Compound & Space group & Case & experimental value & Functional & Theoretical minimum direct band gap [eV] \\
\hline
LaTaO4 & Cmmm & - & - & SCAN & 3.184 \\
TiSiC₂ & No. 156 & - & - & LDA & 1.021 \\
rhombohedral TiBaO₃ & - & [0001]–[112̄0] shear strain: +3% & unstrained TiBaO3 (tetragonal, P4mm): smallest direct gap = 3.05 eV (single crystal, 298 K, from k^2 extrapolation, optical absorption edge) & PBEsol0 & 5.109 \\
GaB₂N₂P & No. 156 & - & - & PBE & 1.292 \\
ZrSiO₄ & No. 3 & - & - & HSE06@PBE & 6.721 \\
NaAuF4 & I4/mcm & +1% biaxial strain in the (110) plane & - & PBE0@PBE & 4.902 \\
As₂S₃ & - & 2D slab, uniaxial strain εyy = -1%, y in-plane and ⊥ shortest lattice vector & - & PBE+D4 & 2.221 \\
chalcopyrite AlCuTe₂ & - & +2.4% axial strain in the [110] direction & unstrained AlCuTe2 (I-42d): band gap = 2.06 eV & PBE+D3(BJ) & 0.929 \\
pseudobrookite Ti₂MgO₅ & - & biaxially strained by +2% in the (100) plane, cell otherwise fixed & unstrained Ti2MgO5 (pseudobrookite, Cmcm): band gap = 3.4 eV & PBE & 2.760 \\
SnTiBa₂O₆ & No. 225 & - & - & HSE06 & 4.345 \\
laffittite (HgAgAsS₃) & - & -0.8% (010) biaxial strain & unstrained HgAgAsS3 (Cc): band gap = 1.9 eV (powder) & PBE & 1.232 \\
TiSnPb₂O₆ & No. 99 & P4mm before relaxation & - & GW (G0W0@PBE) & 3.678 \\
YScSi2O7 & C2 & +2% uniaxial strain along [100], other dimensions held & - & PBEsol & 4.800 \\
ZnCdCs₆Br₁₀ & No. 121 & - & - & PBE+D3 & 3.299 \\
PbTlI₃ & No. 221 & - & PbTlI3 (Cmcm): band gap = 2.3 eV & GW (G0W0@PBE) & 2.113 \\
Sn₂InLiAs₄ & No. 82 & 3 GPa & - & PBE0@PBE & 1.594 \\
anatase HfO2 & I41/amd & - & HfO2 (phase not stated): smallest direct gap = 5.9 eV & GW (G0W0@PBE) & 6.670 \\
Ge₃Si & No. 160 & -2.25% (0001) biaxial strain & - & PBE0@PBE & 1.918 \\
CdHgTe2 & P-4m2 & - & - & PBE0 & 1.114 \\
Cd₆S₅Se & No. 8 & - & - & PBEsol & 0.917 \\
Pb₂SnS₃ & No. 71 & biaxially strained by +4.5% in the (001) plane, cell otherwise fixed & - & HSE06 & 0.636 \\
AlB₃As₄ & No. 44 & - & - & PBE0@PBE & 1.662 \\
AlLiCl₂Br₂ & No. 8 & - & - & HSE06 & 4.520 \\
WPbO₅ & No. 6 & - & - & PBE & 1.102 \\
Ge₃Si₃N₈ & No. 5 & +1.6% (001) biaxial strain & - & PBEsol & 2.812 \\
Ga3PAs2 & P3m1 & +2.25% shear strain between [1-100] and [0001] & - & HSE06@PBE & 1.562 \\
SnBi₂CaO₆ & No. 148 & -0.75% (0001) biaxial strain & - & PBE & 2.777 \\
Ga₇PAs₆ & No. 160 & -1.2% (0001) biaxial strain & - & PBE & 0.381 \\
rock-salt AgCl & - & - & smallest direct gap = 5.15 eV (single crystal, direct transition at zone centre) & WC & 2.748 \\
Ti₂PbCaO₅S & No. 38 & - & - & PBE & 1.858 \\
Ag₃PS₄ & No. 31 & +1.2% (001) biaxial strain & unstrained Ag3PS4 (Pmn21): optical gap = 2.43 eV (at room temperature, by diffuse reflectance) & PBEsol & 1.022 \\
Pb₂TlCsF₆ & No. 146 & biaxially strained by +1% in the (0001) plane, cell otherwise fixed & - & PBE & 4.017 \\